orthorhombic HfTaTi2O8 (Cmm2) / r2SCAN / magnetic moment 0.1 μB per atom
orthorhombic SnGeSe2 (Pmc21) / rev-vdW-DF2 / m_e* 0.24 m_e
AlSb / SCAN / atomic volume 29 Å^3/atom; vs lab value: volume = 28.86 Å³/atom (diffraction)
zinc-blende InP (F-43m), (110) surface, 16.8 Å film / SevenNet-l3i5 (machine-learned potential) / surface energy γ 0.6 J/m²; vs lab value: surface energy = 0.86 J/m² ((110) face, fracture surface energy)
orthorhombic TaNbN2 (Imm2), titanium on the tantalum site, site fraction 1/9 / PBE / theoretical largest energy gap near the Fermi level 0.400 eV / theoretical HOMO-LUMO gap 0.000 eV
Na6AsPS8 (P-4), neutral As-on-S antisite (next to 1 P), 32-atom cell, from the pure elements / PET-OMat-S (machine-learned potential) / E_form 2.3 eV
fluorite-type NiSi2(110) slab, 3.8 Å thick film / r2SCAN (remark: doubtful) / D(E) averaged from about 0.2 eV below to about 0.2 eV above E_F 0.248 states/eV per atom
monoclinic TaV4(110) slab (C2/m), 8.1 Å thick film / PBEsol / electron work function 4.4 eV
trigonal Ta2CrV2N5 (P3m1), carbon on the nitrogen site (site 4 of 5), x_C = 20% / PBE / D(E) averaged from about 0.4 eV below to about 0.4 eV above E_F 0.419 states/eV per atom
hexagonal Li3Bi(0001) slab (P63/mmc), 16.9 Å thick film / PBEsol / conduction band minimum below the vacuum level 2.4 eV
zinc-blende SiGe (F-43m), (110) surface, 5.9 Å film, hydrogen-capped / LDA / IP 4.8 eV
monoclinic Ti2MoWH2 (Cm), neutral boron interstitial defect, 24-atom supercell, referenced to the pure elements / r2SCAN (remark: doubtful: it includes the strain energy of another functional's geometry) / E_form 0.8 eV
hexagonal perovskite CsMgCl3, neutral interstitial cesium, 30-atom simulation cell / PBE / maximum atomic displacement in the host lattice 2.396 Å
tetragonal PbSn4Se5 (I4/mmm) / PET-OMAD-S (machine-learned potential) / K_0 50 GPa
Na2Cu2TeO6 (C2/m), V substituting for Te, 1 in 4 / r2SCAN (remark: doubtful: it includes the strain energy of another functional's geometry) / ΔE_sub -3.1 eV
hexagonal LiZn3 (P63/mmc), neutral lithium vacancy defect, 24-atom host supercell, Zn-rich regime / MACE-MPA-0 (machine-learned potential) / E_form 0.4 eV